{"formula": "titanium tin sulfide (TiSnS4)", "sg": "Imma", "case": "superlattice with 1/1 periodicity", "xc": "DFT-r2SCAN", "mean atomic volume [Å3/atom]": 21.9}
{"formula": "Ba-Sr-Mg compound BaSr2Mg", "sg": "P4mm", "xc": "DFT-HSE06", "bulk modulus B_0 [GPa]": 13}
{"formula": "ScTi3P2", "sg": "I4mm", "xc": "DFT-HSE06", "mean atomic volume [Å3/atom]": 15.4}
{"formula": "ordered Al0.5In0.5Se", "sg": "Pmmn", "case": "superlattice with 2/2 periodicity", "xc": "DFT-r2SCAN", "E_form [eV atom⁻¹]": -0.66}
{"formula": "NaLiTiCrSe4", "sg": "P2", "case": "superlattice with 2/2 periodicity", "xc": "DFT-r2SCAN", "density ρ [g/cm3]": 4.608, "average nearest-neighbor distance [Å]": 2.637, "a [Å]": 6.540, "lattice constant b [Å]": 7.501, "c lattice constant [Å]": 6.891, "conventional unit cell angle β [°]": 108.2}
{"formula": "ZrPt", "sg": "Cmcm", "xc": "SG4", "mean atomic volume [Å3/atom]": 18.7, "observed": "ZrPt (Pm-3m): volume = 18.13 Å³/atom (diffraction)"}
{"formula": "α-SnS", "xc": "rev-vdW-DF2", "mean atomic volume [Å3/atom]": 24.5, "observed": "volume = 24.31 Å³/atom (diffraction)"}
{"formula": "yttrium lanthanum oxide (YLa3O)", "sg": "Pm-3m", "xc": "r2SCAN+D3(BJ)-ATM", "mean atomic volume [Å3/atom]": 27.6}
{"formula": "tantalum niobium gallium carbide (TaNbGaC)", "sg": "Pm", "case": "superlattice with 1/1 periodicity", "xc": "DFT-r2SCAN", "E_form [eV atom⁻¹]": -0.62}
{"formula": "SrCaMg4In2O2", "sg": "P4/mmm", "case": "1 + 1 superlattice", "xc": "LAK", "N(E) within ~0.4 eV of E_F [states/eV per atom]": 0.283}
{"formula": "Ca-Cu-Ag-Ga compound Ca4Cu3Ag3Ga2", "sg": "R-3m", "case": "superlattice with 1/1 periodicity", "xc": "PET-OMat-S (machine-learned potential)", "modulus of rigidity (Hill average) [GPa]": 25.94, "VRH Young's modulus [GPa]": 67.54, "elastic constant C11 [GPa]": 102.3, "elastic constant C12 [GPa]": 35.43, "elastic constant C13 [GPa]": 37.34, "elastic constant C33 [GPa]": 86.75}
{"formula": "Hf-Fe compound Hf2Fe7", "sg": "C2/m", "xc": "PET-OMat-S (machine-learned potential)", "modulus of rigidity (Hill average) [GPa]": 54.93, "VRH Young's modulus [GPa]": 146.5, "highest zone-center phonon frequency of the computed cell [cm-1]": 362.0, "Poisson's ratio (Voigt–Reuss–Hill average)": 0.334, "speed of sound (longitudinal, polycrystalline) [km s⁻¹]": 4.597, "polycrystalline transverse sound velocity [km s⁻¹]": 2.297}
{"formula": "Cr2HfZrTa2C6", "sg": "Pmn21", "case": "2 + 2 superlattice", "xc": "SevenNet-0 (machine-learned potential)", "remark": "not the ground state", "modulus of rigidity (Hill average) [GPa]": 118.0, "VRH Young's modulus [GPa]": 306.7, "Poisson's ratio (Voigt–Reuss–Hill average)": 0.299, "speed of sound (longitudinal, polycrystalline) [km s⁻¹]": 6.396, "polycrystalline transverse sound velocity [km s⁻¹]": 3.423, "Debye temperature from elastic wave velocities [K]": 510.3}
{"formula": "ordered In2Te0.5S0.5", "sg": "Cm", "case": "superlattice with 1/1 periodicity", "xc": "MS-PBEl", "remark": "doubtful: it includes the strain energy of another functional's geometry", "E_form [eV atom⁻¹]": -0.18}
{"formula": "Mo-Pd-Au compound Mo2Pd3Au3", "sg": "Pmmm", "case": "superlattice with 1/1 periodicity", "xc": "PET-OMat-S (machine-learned potential)", "bulk modulus B_0 [GPa]": 184}
{"formula": "CoIrNiPtCu6", "sg": "Pm", "case": "1 + 1 superlattice", "xc": "DFT-HSE06", "net magnetic moment μ [Bohr magnetons per atom]": 0.36}